With r2SCAN meta-GGA, we obtain for ZrGeHf$_{2}$O$_{8}$ [P3] (at 8 GPa) an a of 5.064 angstrom, a unit-cell edge length c of 10.41 angstrom, a ρ$_{calc}$ of 4.662 g cm⁻³, a mean nearest-neighbor separation of 1.831 angstrom and an average distance from the Hf site to its 4 nearest neighbors of 1.914 angstrom. With DFT (PBEsol), we obtain for HfZr$_{2}$O$_{6}$ [C2] a minimum first-shell distance around O of 1.936 angstrom and a largest O–ligand distance in the first coordination shell of 1.956 angstrom. With Tersoff (force field), we obtain for Si$_{7}$C [P3m1] an average volume per atom of 17.5 Å^3/atom. Calculations on BaSrZr$_{2}$O$_{6}$ [Imm2] with DFT (PBEsol) yield an average electron effective mass of 0.65 mₑ. Calculations on Ni2CrVO6 [P21/m] with r2SCAN meta-GGA yield a largest on-site spin moment of 2.770 μ_B. With r2SCAN meta-GGA, we obtain for Zn4SnSiO8 [I-4] (remark: doubtful: it includes the strain energy of another functional's geometry) an E$_{form}$ of -1.92 eV/atom. Calculations on ZnGaAlO4 [R3m] with DFT (PBEsol) yield an average electron effective mass of 0.27 mₑ. With DFT (PBEsol), we obtain for La$_{8}$Se [P$\bar{6}$2m] an average volume per atom of 32.5 Å^3/atom. With DFT (PBE), we obtain for VNbCP [P-6m2] a density of states within about 0.2 eV of the Fermi energy of 0.395 states/eV per atom. Calculations on SrSn$_{2}$As$_{2}$ [R$\bar{3}$m] ((0001)-plane biaxial strain: -1.6%) with HSE06+D3(BJ) yield a calculated VBM–CBM gap of 0.00 eV. Calculations on Ga4PAs3 [Pc] with r2SCAN meta-GGA yield a direction-averaged hole mass m$_{h}$ (harmonic mean) of 0.154 mₑ. With GFN1-xTB (tight binding), we obtain for CuPt-ordered In2PAs [R3m] (-1.5% biaxial strain in the (0001) plane) a lowest optical-branch frequency at the BZ center (negative for an imaginary mode) of 26.07 cm-1. Calculations on CrAsBr [P$\bar{6}$m2] (using the MoAsBr cell parameters) with rev-vdW-DF2 yield a magnetic moment of 0.46 μB per atom. Calculations on NbWCN [Pmm2] (-3% biaxial strain in the (010) plane) with r2SCAN meta-GGA yield an average volume per atom of 10.3 Å^3/atom. With DFT (PBE), we obtain for Ba$_{2}$HfZrO$_{6}$ [P4/mmm] (+3% uniaxial deformation along [100]) an average volume per atom of 15.3 Å^3/atom. Calculations on MnReS$_{4}$ [P2/m] with DFT (PBE) yield a magnetic moment of 0.14 μB per atom. Calculations on Mg$_{2}$Cd$_{2}$Zn$_{3}$O$_{7}$ [R3m] with SevenNet-0 (machine-learned potential) yield a lowest optical-branch frequency at the BZ center (negative for an imaginary mode) of 31.51 cm-1. With PET-OMat-S (machine-learned potential), we obtain for SrCaRu$_{2}$O$_{6}$ [I$\bar{4}$2m] (at 4 GPa) an average volume per atom of 11.8 Å^3/atom. Measurements on Mg2SiO4 (Pnma) find a formation enthalpy of -3.2189 eV/atom (298 K). With DFT (PBEsol), we obtain for magnesium orthosilicate [Pbam] an E$_{form}$ of -2.81 eV/atom. With HSE06@PBE, we obtain for PbCdSSe [P3m1] (+1% uniaxial deformation along [11$\bar{2}$0]) a calculated smallest direct gap of 1.325 eV. Calculations on Pb$_{4}$S$_{3}$Se [R$\bar{3}$m] ((0001)-plane biaxial strain: -2%) with optB88-vdW yield an average volume per atom of 27.7 Å^3/atom. With rev-vdW-DF2, we obtain for Sn$_{7}$GeO$_{8}$ [Cm] an E$_{form}$ of -1.31 eV/atom. Calculations on NbMo$_{3}$S$_{7}$Se [P3m1] with GFN1-xTB (tight binding) (remark: doubtful: it relaxed to a cell whose proportions differ from the given one's by over 8%) yield a density of states within about 0.4 eV of the Fermi energy of 0.281 states/eV per atom, a modulus of rigidity (Hill average) of 20.74 GPa, an E$_{Hill}$ of 55.01 GPa, an elastic tensor component C$_{11}$ of 139.6 GPa, an elastic tensor component C$_{12}$ of 38.72 GPa and an elastic tensor component C$_{13}$ of 11.88 GPa. With MACE-MPA-0 (machine-learned potential), we obtain for RuNi$_{3}$Ge$_{2}$Si$_{2}$ [Pm] ((001)-plane biaxial strain: -1%) an average volume per atom of 13.2 Å^3/atom. In the lab, RuAl (Pm-3m) at ambient pressure shows a volume of 13.39 Å³/atom (diffraction). Calculations on B2 ruthenium aluminide [Pm$\bar{3}$m] (at 6 GPa) with PET-OMat-S (machine-learned potential) yield an average volume per atom of 13.2 Å^3/atom. With PBE+D3(BJ), we obtain for HfMoS$_{4}$ [Pm] ((001)-plane biaxial strain: -1%) an a of 5.774 angstrom, a unit-cell parameter b of 3.268 angstrom, a unit-cell edge length c of 6.178 angstrom, a ρ$_{calc}$ of 6.023 g cm⁻³, a mean nearest-neighbor separation of 2.438 angstrom and a minimum first-shell distance around Hf of 2.495 angstrom. Calculations on TiNbSi$_{4}$ [F222] with DFT (PBE) yield a density of states within about 0.2 eV of the Fermi energy of 0.254 states/eV per atom. Calculations on KBiNb$_{2}$O$_{6}$ [Pmm2] with r2SCAN meta-GGA yield a density of states within about 0.2 eV of the Fermi energy of 0.358 states/eV per atom. As measured, PrO2 (Fm-3m) at ambient pressure has a volume of 13.08 Å³/atom (diffraction). Calculations on fluorite PrO$_{2}$ [Fm$\bar{3}$m] (at 12 GPa) with PBEsol+U yield an average volume per atom of 12.5 Å^3/atom. With DFT (PBE), we obtain for CoWP [Pnma] ((001)-plane biaxial strain: +2.4%) a density of states within about 0.4 eV of the Fermi energy of 0.621 states/eV per atom, an energy relative to the unstrained structure of 18.53 meV atom⁻¹ and a direction-averaged in-plane stress σ$_{ip}$ (positive for tension) of 9.811 GPa. With HSEsol, we obtain for PZT 50/50 [P4/mmm] (using the Ba$_{2}$ZrTiO$_{6}$ cell parameters) a calculated smallest direct gap of 3.243 eV. Calculations on PbBi$_{2}$TiO$_{6}$ [R32] (at 6 GPa) with r2SCAN meta-GGA yield an a of 5.999 angstrom, a unit-cell edge length c of 14.72 angstrom, a ρ$_{calc}$ of 8.354 g cm⁻³ and a mean nearest-neighbor separation of 2.055 angstrom.